Crystal	Symmetry	Case	Functional	Remark	Volume [Å³ per atom]	measured
V2CrAl	P42/mmc	-	PET-OMat-S (machine-learned potential)	-	13.3	-
ordered Ba0.5Sr0.5Ag2Al	#12	2 + 2 superlattice	PET-OMat-S (machine-learned potential)	-	25.5	-
Hg2BiSbAs2	Pc	2 + 2 superlattice	PBEsol	-	26.9	-
LaSc3As4	#65	-	PBEsol	-	22.0	-
SrCaVO3	#13	2 + 2 superlattice	PBEsol	not the ground state	12.9	-
TiMnV4Mo2	#47	1 + 1 superlattice	r2SCAN	-	13.8	-
ε-Ag3Sn	-	-	PBEsol	-	18.2	volume 18.49 Å³/atom (diffraction)
Ti3GeN	#63	-	HSE06	-	13.2	-
WFePt2	P4/mmm	-	PBEsol	-	14.3	-
Hf2Ir3	I4/mmm	-	PBEsol	-	16.6	-
Sr4CuAuBi2	#123	1 + 1 superlattice	HSE06	-	31.8	-
In2SeS	P4/mmm	1 + 1 superlattice	MACE-MPA-0 (machine-learned potential)	-	24.6	-
4H-silicon carbide	#186	-	r2SCAN	-	10.3	SiC (R3m): volume 10.34 Å³/atom (diffraction)
PdPt2NiSi2	#156	-	r2SCAN	-	14.2	-
ordered TiIrSi0.5Ge0.5	#187	-	r2SCAN+SOC	-	14.6	-
Cu5Al	#189	-	PBEsol	-	11.8	-
Fr2PtH2	#139	-	PET-MAD-S 1.6+D3(BJ) (machine-learned potential)	-	27.4	-
cobalt monosilicide	#62	-	HSE12	-	11.0	-
Si2Ge2N4SO	#8	2 + 2 superlattice	r2SCAN	-	13.4	-
LaOH	#216	-	r2SCAN	-	15.2	-
Pd6CuAuIn2	#5	1 + 1 superlattice	r2SCAN	-	15.8	-
Zr8Cu2AsP	P422	1 + 1 superlattice	PBEsol	-	18.6	-
ordered NbAl0.5Ga0.5	#13	2 + 2 superlattice	r2SCAN	-	16.7	-
delafossite AgScO2	-	-	HISS	-	13.8	-
Ba4Sr6PdPt	#47	1 + 1 superlattice	MACE-MPA-0 (machine-learned potential)	-	49.9	-
Hf2Pd2Ni2ZnGa	#115	1 + 1 superlattice	OFR2	-	14.7	-
ordered Ta0.5Nb0.5S2	#187	3 + 3 superlattice	rVV10	-	19.8	-
Cs6TeSe5	#157	-	r2SCAN	-	46.7	-
Ti2Ta2NbWCo2	P-4m2	2 + 2 superlattice	HSE06	-	15.0	-
ZnIn2GeAs2P2	P-421m	2 + 2 superlattice	PET-MAD-S 1.6 (machine-learned potential)	-	24.0	-
SiGe3C	#44	-	SevenNet-l3i5 (machine-learned potential)	-	17.9	-
ordered Sr0.5Ca0.5Mg2InO	#123	1 + 1 superlattice	r2SCAN	-	19.6	-